With DFT (r2SCAN), we obtain for lead incorporated on the magnesium sublattice (PbMg) in MgGa$_3$ [P6$_3$/mmc, No. 194] (1 in 6) a unit-cell edge length a of 5.883 Å and a c of 5.031 Å. Calculations on GeSi4C4Sn [P3m1] with DFT (r2SCAN) yield a unit-cell edge length a of 3.315 Å and a c of 13.88 Å. Calculations on zirconium incorporated on the hafnium sublattice (ZrHf) in HfNbCN [R3m, No. 160] (7.69% Zr) with DFT (r2SCAN) yield a unit-cell edge length a of 3.188 Å, a c of 15.72 Å, an average nearest-neighbor distance at the 6-coordinate dopant site of 2.287 Å and a relative change in volume per atom of 0.138 %. With DFT (PBEsol), we obtain for tin incorporated on the arsenic sublattice (SnAs) (next to 4 Al) in InGa$_2$Al$_2$As$_5$ [R3m, No. 160] (1 in 20) a unit-cell edge length a of 4.076 Å, a c of 50.30 Å, an average nearest-neighbor distance at the 4-coordinate dopant site of 2.613 Å and a relative change in volume per atom of 1.389 %. Calculations on ruthenium dioxide [P4$_2$/mnm, No. 136] with DFT (PBEsol) yield a unit-cell edge length a of 4.466 Å, a c of 3.094 Å, a density of 7.161 g/cm3, an average distance from each atom to its closest neighbor of 1.933 Å and a minimum interatomic distance of 1.933 Å. Measurements on RuO2 (P42/mnm) find a = 4.51, c = 3.11 Å (tetragonal) and a density of 7.05 g/cm³ (tetragonal, 298 K). With DFT (PBE), we obtain for NbV3O8 [P2/m] a unit-cell edge length a of 4.658 Å, a b lattice parameter of 2.951 Å, a c of 9.308 Å, a density of 4.851 g/cm3, an average distance from each atom to its closest neighbor of 1.923 Å and a conventional unit cell angle β of 90.90 °. With DFT (r2SCAN), we obtain for ferroelectric LiNbO3 [R3c] a unit-cell edge length a of 5.137 Å, a c of 13.89 Å, a density of 4.641 g/cm3, an average distance from each atom to its closest neighbor of 1.913 Å and an average distance d$_{avg}$ from Nb to the 6 nearest atoms of 2.007 Å. When it is measured, a = 5.147, c = 13.862 Å (hexagonal) and the density is 4.64 g/cm³ (trigonal 3m, single crystal). Calculations on cobalt incorporated on the iron sublattice (CoFe) in ε-iron monosilicide (25% Co) with DFT (r2SCAN) yield a unit-cell edge length a of 4.421 Å, an average nearest-neighbor distance at the 13-coordinate dopant site of 2.527 Å and a relative change in volume per atom of 1.102 %. With DFT (r2SCAN), we obtain for bismuth incorporated on the cadmium sublattice (BiCd) in Mg$_2$CdZnO$_4$ [Amm2, No. 38] (1 in 4) a unit-cell edge length a of 3.332 Å, a b lattice parameter of 7.875 Å, a c of 8.290 Å, an average nearest-neighbor distance at the 4-coordinate dopant site of 2.235 Å and a relative change in volume per atom of 1.089 %. With DFT (PBEsol), we obtain for MoPt2-type VNi$_2$ a unit-cell edge length a of 2.498 Å, a b lattice parameter of 3.517 Å, a c of 7.508 Å, a density of 8.476 g/cm3, an average distance from each atom to its closest neighbor of 2.488 Å and a minimum interatomic distance of 2.485 Å. In experiments on it, a = 2.559, b = 3.549, c = 7.641 Å (diffraction, on the paper's own axes). Calculations on ordered InAs$_{0.4}$Sb$_{0.6}$ [R3m, No. 160] with DFT (PBEsol) yield a unit-cell edge length a of 4.492 Å and a c of 55.05 Å. With DFT (PBEsol), we obtain for indium incorporated on the zirconium sublattice (InZr) in BaSrHfZrO$_6$ [P4/mmm, No. 123] (1 in 4) a unit-cell edge length a of 4.146 Å, a c of 16.63 Å, an average nearest-neighbor distance at the 6-coordinate dopant site of 2.122 Å and a relative change in volume per atom of 0.513 %. Calculations on Pb substituting for La in AuLaO2 [P63/mmc] (1 in 8) with DFT (PBEsol) yield a unit-cell edge length a of 3.837 Å, a c of 11.85 Å, an average nearest-neighbor distance at the 6-coordinate dopant site of 2.436 Å and a relative change in volume per atom of -0.121 %. With DFT (PBE), we obtain for dimolybdenum carbide [Pbcn, No. 60] a unit-cell edge length a of 4.751 Å, a b lattice parameter of 6.061 Å, a c of 5.222 Å, a density of 9.007 g/cm3, an average distance from each atom to its closest neighbor of 2.102 Å and a minimum interatomic distance of 2.102 Å. When Mo2C (Pbcn) is measured, a = 4.731 Å (powder XRD, on the paper's own axes) and the density is 9.18 g/cm³ (β, orthorhombic). Calculations on aluminum incorporated on the zinc sublattice (AlZn) (site 1 of 2) in ordered Mg$_{0.25}$Zn$_{0.75}$O [Amm2, No. 38] (1 in 12) with DFT (PBE) yield a unit-cell edge length a of 3.289 Å, a b lattice parameter of 7.959 Å, a c of 7.867 Å, an average nearest-neighbor distance at the 4-coordinate dopant site of 1.813 Å and a relative change in volume per atom of -0.207 %. With DFT (PBE), we obtain for NiCdSb4 [P21/c] a unit-cell edge length a of 6.773 Å, a b lattice parameter of 6.639 Å, a c of 6.632 Å, a density of 7.329 g/cm3, an average distance from each atom to its closest neighbor of 2.630 Å and a conventional unit cell angle β of 90.06 °. Calculations on Ba2Ag2CS [P-6m2] with DFT (PBEsol) yield a unit-cell edge length a of 4.265 Å and a c of 8.814 Å. Calculations on carbon incorporated on the nitrogen sublattice (CN) (site 3 of 5) in Al$_2$B$_3$N$_5$ [Cm, No. 8] (20% C) with rev-vdW-DF2 yield a unit-cell edge length a of 5.603 Å, a b lattice parameter of 2.716 Å, a c of 11.81 Å, an average nearest-neighbor distance at the 3-coordinate dopant site of 1.565 Å and a relative change in volume per atom of 1.770 %. With DFT (PBE), we obtain for MoP [P-6m2] a unit-cell edge length a of 3.243 Å, a c of 3.196 Å, a density of 7.240 g/cm3, an average distance from each atom to its closest neighbor of 2.461 Å and a minimum interatomic distance of 2.461 Å. In the lab, MoP (P-6m2) shows a = 3.23 Å (hP2) and a density of 7.5 g/cm³. Calculations on carbon incorporated on the nitrogen sublattice (CN) (next to 4 Ta and 2 W) in TaWN$_2$ [Pmc2$_1$, No. 26] (25% C) with DFT (PBE) yield a unit-cell edge length a of 2.870 Å, a b lattice parameter of 5.872 Å, a c of 5.086 Å, an average nearest-neighbor distance at the 6-coordinate dopant site of 2.221 Å and a relative change in volume per atom of 0.636 %. With DFT (PBEsol), we obtain for germanium incorporated on the gallium sublattice (GeGa) (site 3 of 4) in Ga$_6$As$_5$Sb [R3, No. 146] (1 in 12) a unit-cell edge length a of 7.033 Å, a c of 20.02 Å, an average nearest-neighbor distance at the 4-coordinate dopant site of 2.556 Å and a relative change in volume per atom of 0.939 %. With DFT (PBE), we obtain for PbNi$_3$SnS$_2$ [R$\bar{3}$m, No. 166] a unit-cell edge length a of 5.522 Å and a c of 14.02 Å. Calculations on lead incorporated on the indium sublattice (PbIn) in ordered Sc$_{0.75}$In$_{0.25}$N [I4/mmm, No. 139] (1 in 4) with DFT (PBEsol) yield a unit-cell edge length a of 4.528 Å, a c of 9.129 Å, an average nearest-neighbor distance at the 6-coordinate dopant site of 2.350 Å and a relative change in volume per atom of 1.546 %. With DFT (PBEsol), we obtain for HfZr$_2$GeO$_8$ [Pm, No. 6] a unit-cell edge length a of 6.322 Å, a b lattice parameter of 3.927 Å and a c of 9.362 Å.